{"formula": "Sc4MgPtCu2", "sg": "R-3m", "xc": "r2SCAN", "average volume of scandium atoms by Bader partitioning [Å³]": 12.3, "average volume of magnesium atoms by Bader partitioning [Å³]": 9.0, "average volume of platinum atoms by Bader partitioning [Å³]": 31.5, "average volume of copper atoms by Bader partitioning [Å³]": 29.2}
{"formula": "K2Ag2ThS4", "sg": "C2/m", "xc": "r²SCAN+rVV10", "occupied Th 5f band center relative to the valence band maximum [eV]": -1.67, "S 3p PDOS per atom integrated over occupied states": 4.9, "occupied S 3p band center relative to the valence band maximum [eV]": -2.40}
{"formula": "Ca2PdGe3", "sg": "Fmmm", "xc": "r2SCAN", "calcium 3d density of states at the Fermi energy per eV per calcium atom": 0.27, "palladium 4d density of states at the Fermi energy per eV per palladium atom": 0.21, "germanium 4s density of states at the Fermi energy per eV per germanium atom": 0.010, "germanium 4p density of states at the Fermi energy per eV per germanium atom": 0.40}
{"formula": "PtGaSi", "sg": "P4/nmm", "xc": "r2SCAN", "interband ε2 at 3 eV": 10, "interband ε2 at 5 eV": 7.1}
{"formula": "trichlorobiphenyl", "sg": "Cc", "xc": "r²SCAN+rVV10", "mean atoms-in-molecules (AIM) charge on C [e]": 0.02, "mean atoms-in-molecules (AIM) charge on H [e]": 0.07, "mean atoms-in-molecules (AIM) charge on Cl [e]": -0.24}
{"formula": "SrCaNiSi", "sg": "R3m", "xc": "HSE06", "computed E_gap [eV]": 0.00}
{"formula": "Zr3Ni2PtZn3", "sg": "P-62m", "xc": "r2SCAN", "CIE 1976 lightness": 81, "CIE 1976 a* coordinate": -3, "CIE b*": 3, "CIELAB chroma C*": 5}
{"formula": "anyuiite (AuPb2)", "xc": "r2SCAN", "mean atomic volume [Å³ per atom]": 26.2, "expt.": "volume 25.13 Å³/atom (diffraction)"}